Crystal	Space group	System	Theory	Remark	Maximum zone-center phonon frequency (no LO-TO splitting) [cm^-1]	measured
BaSrTa2O6	#123	-	MACE-MPA-0 (machine-learned potential)	without LO-TO splitting	568	-
Li2AgBiI6	R3	-	r2SCAN	without LO-TO splitting	199	-
TiCu2Ga	#216	-	SevenNet-0 (machine-learned potential)	without LO-TO splitting	200	-
CdPSeTe2	C2/m	-	r2SCAN+D3(BJ)	without LO-TO splitting	435	-
ScZrIr2	#65	-	MACE-MPA-0 (machine-learned potential)	doubtful: it relaxed to a cell whose proportions differ from the given one's by over 8%; without LO-TO splitting	224	-
Y2Cu3In	#8	-	MACE-MPA-0 (machine-learned potential)	without LO-TO splitting	184	-
W2Rh	#227	-	HISS	without LO-TO splitting	223	-
HfZrInN	P-3m1	-	MACE-MPA-0 (machine-learned potential)	without LO-TO splitting	451	-
Zn2GeTe4	#121	+0.75% uniaxial strain along [100]	PBEsol	without LO-TO splitting	220	-
LiNbO2	P63/mmc	-3% uniaxial strain along [11-20]	PBEsol	without LO-TO splitting	719	-
SnTiO3	#11	+2.4% biaxial strain in the (010) plane	r2SCAN+rVV10	without LO-TO splitting	795	unstrained SnTiO3 (R-3): highest zone-centre phonon 706 cm⁻¹ (powder, 300 K, Raman)
Sc2S3	R-3	at 2 GPa	r2SCAN+D3(BJ)	without LO-TO splitting	373	-
ScAl5N6	#156	+1.5% biaxial strain in the (0001) plane	r2SCAN	without LO-TO splitting	848	-
K2TaNbO6	#160	-	PBEsol	without LO-TO splitting	901	-
beta-Si3N4	#176	+1.12% shear strain between [0001] and [11-20]	PET-OMAD-S (machine-learned potential)	without LO-TO splitting	1027	unstrained Si3N4 (beta, P63/m): highest zone-centre phonon 1045 cm⁻¹ (ceramic, 300 K, micro-Raman)
VW3	Immm	-	SevenNet-0 (machine-learned potential)	without LO-TO splitting	218	-
Rh2AuAl	P4/mmm	-	WC	without LO-TO splitting	259	-
Mg2ZnCdTi2O8	Imm2	-	PBEsol	without LO-TO splitting	715	-
CsKNa2Te2	#99	+1.2% biaxial strain in the (110) plane	PBEsol	without LO-TO splitting	175	-
Mg2CdZnO4	#115	-	PBEsol	without LO-TO splitting	606	-
LaYTl2Te3S	#6	-	PBEsol	without LO-TO splitting	216	-
Cd3AsBr2Cl	#6	-	PET-OMAD-S (machine-learned potential)	without LO-TO splitting	248	-
Ti2VIr2CuGa2	#115	-	PBEsol	without LO-TO splitting	292	-
Be3Mn3Se4Te2	P3m1	-	MACE-MPA-0 (machine-learned potential)	not the ground state; without LO-TO splitting	461	-
BaAgAuF6	C2	-	SevenNet-l3i5 (machine-learned potential)	without LO-TO splitting	534	-
CoTe5	P2/m	at 1 GPa	HSE06	doubtful; without LO-TO splitting	240	-
Sn3Ge8Si	#156	+6.75% shear strain between [11-20] and [0001]	PBEsol	without LO-TO splitting	358	-
TiTaW2	F-43m	-	r2SCAN	without LO-TO splitting	262	-
HgCN2	#14	+1.5% biaxial strain in the (010) plane	rVV10	without LO-TO splitting	2030	-
Pd3Ge	Pm-3m	on the lattice of Pd3Sn	PBEsol	without LO-TO splitting	188	-
Mg3ZnO4	#166	-	PBEsol	without LO-TO splitting	649	-
anatase TiO2	#141	-	PBEsol	without LO-TO splitting	622	highest zone-centre phonon 639 cm⁻¹ (anatase, powder, Raman)